{"compound": "copper indium gallium sulfide (Cu2InGaS4)", "space_group": "I-4", "system": "lead-for-copper substitution (Pb_Cu) (site 1 of 2), 1/8 substitution", "method": "GGA-PBE", "length of lattice vector a [Å]": 5.602, "length of lattice vector c [Å]": 11.11, "mean dopant-site bond length (CN = 4) [Å]": 2.788, "change in average atomic volume [%]": 5.602}
{"compound": "TiSiC2", "space_group": "R3m", "system": "zirconium-for-titanium substitution (Zr_Ti), 1/7 substitution", "method": "GGA-PBE", "length of lattice vector a [Å]": 3.208, "length of lattice vector c [Å]": 16.23, "mean dopant-site bond length (CN = 4) [Å]": 2.148, "change in average atomic volume [%]": 1.825}
{"compound": "Ta3B2Al", "space_group": "C2/m", "method": "LDA", "length of lattice vector a [Å]": 5.512, "unit-cell edge length b [Å]": 3.180, "length of lattice vector c [Å]": 9.442, "density [g/cm3]": 11.87, "average nearest-neighbor distance ⟨dNN⟩ [Å]": 2.315, "average nearest-neighbor distance around Al (CN = 6) [Å]": 2.852}
{"compound": "HfZrSi2O8", "space_group": "I-4", "system": "boron-for-silicon substitution (B_Si) (site 1 of 2), 1/4 substitution", "method": "GGA-PBE", "length of lattice vector a [Å]": 4.707, "length of lattice vector c [Å]": 10.56, "mean dopant-site bond length (CN = 4) [Å]": 1.524, "change in average atomic volume [%]": -2.264}
{"compound": "GaTe", "space_group": "P-3m1", "method": "GGA-PBE", "length of lattice vector a [Å]": 4.096, "length of lattice vector c [Å]": 7.194}
{"compound": "thortveitite (scandium disilicate)", "method": "GGA-PBEsol", "length of lattice vector a [Å]": 6.479, "unit-cell edge length b [Å]": 8.488, "length of lattice vector c [Å]": 4.695, "density [g/cm3]": 3.402, "average nearest-neighbor distance ⟨dNN⟩ [Å]": 1.713, "interaxial angle β in the conventional cell [°]": 102.7, "expt.": "a = 6.503, b = 8.498, c = 4.682 Å (structure refinement, on the paper's own axes), density 3.39 g/cm³"}
{"compound": "Si2CGe", "space_group": "Pmn21", "method": "GGA-PBEsol", "length of lattice vector a [Å]": 3.382, "unit-cell edge length b [Å]": 7.172, "length of lattice vector c [Å]": 4.876, "density [g/cm3]": 3.955, "average nearest-neighbor distance ⟨dNN⟩ [Å]": 2.020, "minimum interatomic distance [Å]": 1.911}
{"compound": "lithium-intercalated graphite (LiC6)", "method": "GGA-PBEsol", "length of lattice vector a [Å]": 4.313, "length of lattice vector c [Å]": 3.648, "density [g/cm3]": 2.232, "average nearest-neighbor distance ⟨dNN⟩ [Å]": 1.562, "minimum interatomic distance [Å]": 1.435, "expt.": "a = 4.305 Å (X-ray powder diffraction)"}
{"compound": "TiMoS2Te2", "space_group": "P-6m2", "system": "niobium-for-molybdenum substitution (Nb_Mo), 25% Nb substitution", "method": "PBE+D3(BJ)", "length of lattice vector a [Å]": 3.402, "length of lattice vector c [Å]": 12.49, "mean dopant-site bond length (CN = 6) [Å]": 2.756, "change in average atomic volume [%]": 0.699}
{"compound": "In2NAs", "space_group": "P3m1", "method": "GGA-PBE", "length of lattice vector a [Å]": 3.930, "length of lattice vector c [Å]": 6.660, "density [g/cm3]": 5.938, "average nearest-neighbor distance ⟨dNN⟩ [Å]": 2.322, "⟨dNN⟩ for In [Å]": 2.262}
{"compound": "Ta5NbC6", "space_group": "C2/m", "method": "GGA-PBEsol", "length of lattice vector a [Å]": 10.42, "unit-cell edge length b [Å]": 3.146, "length of lattice vector c [Å]": 8.869, "density [g/cm3]": 13.50, "average nearest-neighbor distance ⟨dNN⟩ [Å]": 2.212, "interaxial angle β in the conventional cell [°]": 115.1}
{"compound": "ottemannite tin sesquisulfide", "space_group": "Pnma", "system": "bismuth-for-tin substitution (Bi_Sn) (site 1 of 2), 12.5% Bi substitution", "method": "GGA-PBEsol", "length of lattice vector a [Å]": 9.003, "unit-cell edge length b [Å]": 3.806, "length of lattice vector c [Å]": 13.61, "mean dopant-site bond length (CN = 6) [Å]": 2.760, "change in average atomic volume [%]": 1.902}
{"compound": "BaZn2", "space_group": "Imma", "system": "K substituting for Ba, 1 in 8", "method": "GGA-PBE", "length of lattice vector a [Å]": 4.515, "unit-cell edge length b [Å]": 7.789, "length of lattice vector c [Å]": 9.864, "mean dopant-site bond length (CN = 18) [Å]": 3.883, "change in average atomic volume [%]": 0.544}
{"compound": "strontium gold silicide (SrAuSi3)", "space_group": "I4mm", "method": "r²SCAN", "length of lattice vector a [Å]": 4.427, "length of lattice vector c [Å]": 9.910, "expt.": "a = 4.409, c = 9.947 Å"}
{"compound": "gallium lutetium oxide (GaLuO3)", "space_group": "Cm", "method": "GGA-PBEsol", "length of lattice vector a [Å]": 12.39, "unit-cell edge length b [Å]": 3.165, "length of lattice vector c [Å]": 6.595}
{"compound": "tetragonal tungsten(VI) oxide", "space_group": "P4/nmm", "system": "niobium-for-tungsten substitution (Nb_W), 25% Nb substitution", "method": "r²SCAN", "length of lattice vector a [Å]": 5.398, "mean dopant-site bond length (CN = 6) [Å]": 1.978, "change in average atomic volume [%]": 1.874}
{"compound": "Ta3SiC4", "space_group": "P-43m", "method": "GGA-PBEsol", "length of lattice vector a [Å]": 4.705}
{"compound": "Ge5Si3", "space_group": "Cm", "system": "phosphorus-for-silicon substitution (P_Si) (site 5 of 6), 8.33% P substitution", "method": "GGA-PBE", "length of lattice vector a [Å]": 27.03, "unit-cell edge length b [Å]": 3.997, "length of lattice vector c [Å]": 6.915, "mean dopant-site bond length (CN = 4) [Å]": 2.454, "change in average atomic volume [%]": 0.351}
{"compound": "sodium tin sulfide (Na6Sn2S7)", "space_group": "C2/c", "system": "aluminum-for-tin substitution (Al_Sn), 1/4 substitution", "method": "GGA-PBE", "length of lattice vector a [Å]": 9.288, "unit-cell edge length b [Å]": 10.80, "length of lattice vector c [Å]": 15.37, "mean dopant-site bond length (CN = 4) [Å]": 2.257, "change in average atomic volume [%]": -2.187}
{"compound": "magnesium manganese boride (Mg2MnB6)", "space_group": "C2/m", "method": "GGA-PBE", "length of lattice vector a [Å]": 8.589, "unit-cell edge length b [Å]": 3.032, "length of lattice vector c [Å]": 6.218, "density [g/cm3]": 3.467, "average nearest-neighbor distance ⟨dNN⟩ [Å]": 1.958, "interaxial angle β in the conventional cell [°]": 95.12}
{"compound": "SiC2 (silicon dicarbide)", "space_group": "P-3m1", "method": "GGA-PBEsol", "length of lattice vector a [Å]": 2.914, "length of lattice vector c [Å]": 7.423, "density [g/cm3]": 3.170, "average nearest-neighbor distance ⟨dNN⟩ [Å]": 1.631, "minimum interatomic distance [Å]": 1.531}
{"compound": "YSc2InN4", "space_group": "Pmmm", "system": "C substituting for N (next to 2 In, 2 Sc and 2 Y), 1 in 16", "method": "GGA-PBEsol", "length of lattice vector a [Å]": 3.279, "unit-cell edge length b [Å]": 4.692, "length of lattice vector c [Å]": 6.453, "mean dopant-site bond length (CN = 6) [Å]": 2.322, "change in average atomic volume [%]": 0.595}
{"compound": "LaTaO4 (lanthanum tantalate)", "space_group": "Cmc21", "method": "r²SCAN", "length of lattice vector a [Å]": 3.956, "unit-cell edge length b [Å]": 14.73, "length of lattice vector c [Å]": 5.646, "expt.": "a = 3.935, b = 14.757, c = 5.633 Å (diffraction, on the paper's own axes)"}
{"compound": "KLaFeTaO6", "space_group": "P4mm", "system": "nitrogen-for-oxygen substitution (N_O) (site 1 of 4), 8.33% N substitution", "method": "GGA-PBEsol", "remark": "not the ground state", "length of lattice vector a [Å]": 3.935, "length of lattice vector c [Å]": 7.753, "mean dopant-site bond length (CN = 2) [Å]": 1.947, "change in average atomic volume [%]": -1.393}
{"compound": "Mg2Zn2SSe3", "space_group": "P3m1", "method": "r²SCAN", "length of lattice vector a [Å]": 4.053, "length of lattice vector c [Å]": 13.25}
{"compound": "magnesium gallium aluminum oxide (Mg2Ga3AlO8)", "space_group": "Cm", "system": "fluorine-for-oxygen substitution (F_O) (site 6 of 6), 12.5% F substitution", "method": "GGA-PBE", "length of lattice vector a [Å]": 10.52, "unit-cell edge length b [Å]": 6.075, "length of lattice vector c [Å]": 6.061, "mean dopant-site bond length (CN = 4) [Å]": 2.191, "change in average atomic volume [%]": 6.114}
{"compound": "PtNiSi2", "space_group": "P4mm", "method": "r²SCAN", "length of lattice vector a [Å]": 3.288, "length of lattice vector c [Å]": 4.833, "density [g/cm3]": 9.851, "average nearest-neighbor distance ⟨dNN⟩ [Å]": 2.346, "minimum interatomic distance [Å]": 2.295}
{"compound": "vanadium manganese boride (VMnB8)", "space_group": "P2/m", "method": "GGA-PBE", "length of lattice vector a [Å]": 4.740, "unit-cell edge length b [Å]": 2.877, "length of lattice vector c [Å]": 5.477, "density [g/cm3]": 4.277, "average nearest-neighbor distance ⟨dNN⟩ [Å]": 1.805, "interaxial angle β in the conventional cell [°]": 90.07}
{"compound": "B1 cesium iodide", "system": "selenium-for-iodine substitution (Se_I), 1/16 substitution", "method": "GGA-PBEsol", "length of lattice vector a [Å]": 7.622, "mean dopant-site bond length (CN = 6) [Å]": 3.728, "change in average atomic volume [%]": -0.924}
{"compound": "WMoGe2Si2", "space_group": "Cmmm", "method": "GGA-PBE", "length of lattice vector a [Å]": 4.650, "unit-cell edge length b [Å]": 8.077, "length of lattice vector c [Å]": 4.638, "density [g/cm3]": 9.175, "average nearest-neighbor distance ⟨dNN⟩ [Å]": 2.644, "minimum interatomic distance [Å]": 2.598}
{"compound": "BP (boron phosphide)", "space_group": "I-4m2", "system": "silicon-for-phosphorus substitution (Si_P), doped at 1 in 16, biaxially strained by +1.6% in the (001) plane", "method": "GGA-PBE", "length of lattice vector a [Å]": 3.266, "length of lattice vector c [Å]": 4.519, "mean dopant-site bond length (CN = 4) [Å]": 2.037, "change in average atomic volume [%]": -0.006}
{"compound": "GeSb2Se2Te2", "space_group": "R3m", "system": "Bi substituting for Te (next to 3 Sb), 1 in 8", "method": "rev-vdW-DF2", "length of lattice vector a [Å]": 4.152, "length of lattice vector c [Å]": 39.91, "mean dopant-site bond length (CN = 3) [Å]": 3.010, "change in average atomic volume [%]": -0.547}